Task: estimate the r²SCAN50 result for CdP<sub>2</sub> in Pna2<sub>1</sub> (under uniaxial strain of -1% in the [010] direction).
Answer: calculated band gap 4.2 eV
As measured, unstrained CdP2 (P43212) has a band gap of 2.02 eV (single crystal, 293 K).

Task: estimate the HSE06 result for Ag2PbSnCl6 in R3.
Answer: formation energy -0.9 eV/atom

Q: What does r²SCAN give for Ag<sub>5</sub>Sn in P-62m (remark: without LO-TO splitting)?
A: The highest zone-center phonon frequency is 154 cm-1.

Q: What does PET-MAD-S 1.6+D3(BJ) (machine-learned potential) give for orthorhombic Cd<sub>2</sub>SnO<sub>4</sub> (under uniaxial strain of +2.25% in the [001] direction)?
A: The mean lattice thermal conductivity at 300 K is 6.565 W/(m K) and the mean lattice thermal conductivity at 300 K with a single isotope of each element is 6.637 W/(m K).